Computed values

orthorhombic Ca<sub>3</sub>MoN<sub>3</sub> (calcium molybdenum nitride) (space group Cmcm); r2SCAN; volume: 16.3 Å³ per atom
trigonal Yb<sub>2</sub>TeO<sub>6</sub> (space group P321); r2SCAN; volume: 13.2 Å³ per atom
ZnMnTi(PO4)3 (space group Cc); r2SCAN+U; volume: 12.0 Å³ per atom
La4YSe5 (space group I4/m); r2SCAN+rVV10; volume: 27.2 Å³ per atom
monoclinic C<sub>6</sub>H<sub>6</sub>ClNO<sub>2</sub> (space group P2<sub>1</sub>/c); r2SCAN+rVV10; volume: 10.2 Å³ per atom; vs experiment: volume 11.17 Å³/atom (298 K, diffraction)
tetragonal intermetallic TiNbNi<sub>2</sub> (space group P4/mmm); r2SCAN; volume: 13.7 Å³ per atom
C13H7F6N5 (space group C2/c); r2SCAN+rVV10; volume: 10.2 Å³ per atom
orthorhombic MgHF (space group Pmn2<sub>1</sub>); r2SCAN; volume: 10.5 Å³ per atom
cubic Sr<sub>2</sub>Ge (distrontium germanide) (space group Fm-3m); r2SCAN; volume: 37.2 Å³ per atom; vs experiment: Sr2Ge (Pnma): volume 33.67 Å³/atom (diffraction)
cubic NiSnSe (nickel tin selenide) (space group P2<sub>1</sub>3); r2SCAN; volume: 18.6 Å³ per atom
orthorhombic Cs<sub>3</sub>RbBr<sub>4</sub> (cesium rubidium bromide) (space group Cmmm); r2SCAN+rVV10; volume: 45.4 Å³ per atom
orthorhombic PbCu<sub>3</sub>TeO<sub>7</sub> (space group Pnma); r2SCAN; volume: 12.3 Å³ per atom; vs experiment: volume 12.23 Å³/atom (diffraction)
rhombohedral Na<sub>3</sub>Cd<sub>3</sub>ReO<sub>8</sub> (sodium cadmium rhenium oxide) (space group R-3m); r2SCAN; volume: 13.7 Å³ per atom
hexagonal intermetallic LaNi<sub>2</sub>In<sub>3</sub> (space group P6/mmm); r2SCAN; volume: 20.2 Å³ per atom
orthorhombic LaRh<sub>2</sub>Sb (lanthanum rhodium antimonide) (space group Pnma); r2SCAN; volume: 21.1 Å³ per atom
rhombohedral intermetallic Ta<sub>2</sub>V<sub>3</sub>Mo (space group R-3m); r2SCAN; volume: 15.4 Å³ per atom
rhombohedral AgCu(SO<sub>4</sub>)<sub>2</sub> (space group R-3); r2SCAN; volume: 11.4 Å³ per atom
monoclinic Tl<sub>2</sub>PuGeSe<sub>4</sub> (space group P2/m); r2SCAN+rVV10; volume: 27.8 Å³ per atom
monoclinic NaYSn<sub>2</sub>Cl<sub>8</sub> (sodium yttrium tin chloride) (space group P2/m); r2SCAN+rVV10; volume: 28.6 Å³ per atom
cubic AgIn<sub>5</sub>Te<sub>8</sub> (silver indium telluride) (space group F-43m); r2SCAN+rVV10; volume: 32.6 Å³ per atom
Sr5InGe2 (space group I4/mcm); r2SCAN; volume: 35.3 Å³ per atom
monoclinic Li<sub>2</sub>NpPuS<sub>4</sub> (lithium neptunium plutonium sulfide) (space group P2/m); r2SCAN; volume: 21.6 Å³ per atom
ScAsS (space group P4/nmm); r2SCAN; volume: 18.2 Å³ per atom
ZrNi4Ge2 (space group P42/mnm); r2SCAN; volume: 13.2 Å³ per atom
tetragonal intermetallic ZrTi<sub>2</sub>Ga (space group P4/mmm); r2SCAN; volume: 17.9 Å³ per atom
rhombohedral intermetallic TaRh<sub>3</sub> (space group R-3m); r2SCAN; volume: 14.4 Å³ per atom; vs experiment: TaRh3 (Pm-3m): volume 14.38 Å³/atom (diffraction)
rhombohedral intermetallic SrMg<sub>2</sub>Ga<sub>4</sub>Al (space group R-3m); r2SCAN; volume: 21.4 Å³ per atom
tetragonal Ba<sub>2</sub>NiSbN (space group P4/mmm); r2SCAN+rVV10; volume: 25.6 Å³ per atom
BaAg2SiSe2S2 (space group C2); r2SCAN+rVV10; volume: 24.2 Å³ per atom
monoclinic intermetallic Sr<sub>2</sub>Pd<sub>2</sub>Sn<sub>3</sub> (space group C2/m); r2SCAN; volume: 25.3 Å³ per atom
tetragonal La<sub>2</sub>Au<sub>4</sub>GeSi<sub>3</sub> (space group P-4m2); r2SCAN; volume: 20.1 Å³ per atom
orthorhombic intermetallic Hf<sub>3</sub>NbMn<sub>4</sub> (space group Pmmm); r2SCAN; volume: 16.6 Å³ per atom